DFT results

- Na6Al2As3P (#8): PBEsol arithmetic mean of the Voigt and Reuss shear moduli 13.82 GPa, Hill-averaged Young's modulus 34.88 GPa, highest zone-center phonon frequency of the computed cell 380.1 cm^-1, formation energy referenced to the Ibam phases of Na3AlAs2 and Na3AlP2 0.768 meV atom⁻¹, Poisson's ratio (Hill) 0.262, polycrystalline longitudinal sound velocity 4.030 km s⁻¹
- KNaLiAsS4 (#82): PBEsol average electronic part of the relative permittivity 4.416, orientationally averaged refractive index in the long-wavelength limit 2.101
- BaSrZnTeO6 (#216): PBEsol volume per atom 13.0 A^3/atom
- wurtzite boron phosphide: PBEsol formation energy per atom -0.43 eV per atom [observed: BP (F-43m): formation enthalpy -115 kJ/mol, or -0.598 eV per atom (give or take 0.024, from β-rhombohedral boron and white phosphorus, at 298 K, by fluorine combustion calorimetry)]
- PtAg3 (#221), ε_[111] = +1%, uniaxial: HSEsol calculated bandgap 0.00 eV
- ordered RhCd0.5Hg1.5 (#65), ε_[010] = -3%, uniaxial: PBEsol near-Fermi-level density of states (DOS, window half-width ≈ 0.2 eV) 0.393 states/eV per atom, elastic strain energy 4.547 meV atom⁻¹, uniaxial tensile stress (negative in compression) -2.533 GPa
- Pt3Rh (#221), at a pressure of 6 GPa: LDA (remark: without LO-TO splitting) top zone-centre optical mode 229 cm^-1
- Cs2MgBr4 (#139): r²SCAN+D3(BJ)-ATM reciprocal of the direction-averaged inverse hole effective mass 1.210 m0
- CaSiTeO6 (#188): HSE06+BSE EB of the lowest-lying direct exciton 1.200 eV, energy of the lowest optically active exciton 4.746 eV, BSE refractive index at 589 nm 1.890
- MgZn3O4 (Cmmm), -3.6% uniaxial strain along [100]: LDA calculated minimum vertical band gap 1.528 eV [observed: MgZn3O4 (alloy, P63mc): band gap 3.83 eV (film, optical absorption)]
- CsNaMgSe2 (#119): PBEsol refractive index at a wavelength of 193 nm 1.843, optical extinction coefficient at a wavelength of 193 nm 1.626, orientationally averaged refractive index in the long-wavelength limit 2.103, optical anisotropy Δn (ne − no) -0.065
- Ga2SeS (R3m), -0.5% uniaxial strain along [1-100]: HSE06+D3(BJ) (remark: without LO-TO splitting) top zone-centre optical mode 360 cm^-1 [observed: unstrained GaSe0.5S0.5 (alloy, layered hexagonal, P63/mmc): highest zone-centre phonon 340 cm⁻¹ (Raman spectroscopy)]
- SrCa2Tl2As4 (#12): LDA near-Fermi-level density of states (DOS, window half-width ≈ 0.2 eV) 0.081 states/eV per atom
- Tl2Pb2S3 (#12), ε_biax = +2% in the (001) plane, all other strains zero: r²SCAN+rVV10 (remark: without LO-TO splitting) top zone-centre optical mode 248 cm^-1
- zinc-blende beryllium sulfide (#216): LDA calculated minimum vertical band gap 5.449 eV
- Si4GePd3 (#146): PBEsol lowest zone-center optical phonon frequency (negative if imaginary) 57.00 cm^-1